DFT results

Formula & Space group & measured & Theory & Result \\
\hline
rhombohedral cesium germanium chloride & - & CsGeCl3 (hexagonal): density 3.15 g/cm³ (298 K) & HSEsol & calculated min. direct gap 2.57 eV; mass per unit volume 3.32 g/cm3; signed distance to the hull of all other phases (positive above) -19 meV atom⁻¹ \\
Ba2NaNb3O10 & Amm2 & - & r2SCAN meta-GGA & heat of formation -3.0 eV/atom \\
BaIn2N4Zn2 & C2/m & - & r2SCAN meta-GGA & K0 117 GPa; shear elastic modulus 52 GPa; Young modulus 137 GPa \\
MgZnS2 & R-3m & - & HSEsol & calculated min. direct gap 2.55 eV; mass per unit volume 3.86 g/cm3; signed distance to the hull of all other phases (positive above) 161 meV atom⁻¹ \\
CaMnO2 & R-3m & - & HSE06 hybrid DFT & volume 12 Å^3/atom \\
rhenium trioxide (ReO3) & Cmcm & ReO3 (Pm-3m): volume 13.02 Å³/atom (diffraction) & DFT (PBE) & volume 15 Å^3/atom \\
BeN2Zn2 & P63/mmc & - & HSE06 hybrid DFT & net spin moment 0.0 μB per atom \\
barium hexafluorohafnate (BaHfF6) & Cmme & - & HSE06 hybrid DFT & calculated bandgap energy 9.5 eV \\
AlFeGa & I4mm & - & r2SCAN meta-GGA & largest local moment 1.36 Bohr magnetons; net magnetization 0.00 T; magnitude of the spin polarisation P at the Fermi energy 0.0 %; min(E_non-FM) − EFM -140 meV per magnetic atom \\
Cu3N2I3 & Pmma & - & r2SCAN meta-GGA & relative mass taken up as O2 in the first step 1.6 % \\
FeHgO6Pt2 & Cmmm & - & r2SCAN+U & net spin moment 0.0 μB per atom \\
manganese sulfide (MnS) & P63/mmc & MnS (F-43m): volume 21.95 Å³/atom (diffraction) & HSE06 hybrid DFT & volume 18 Å^3/atom \\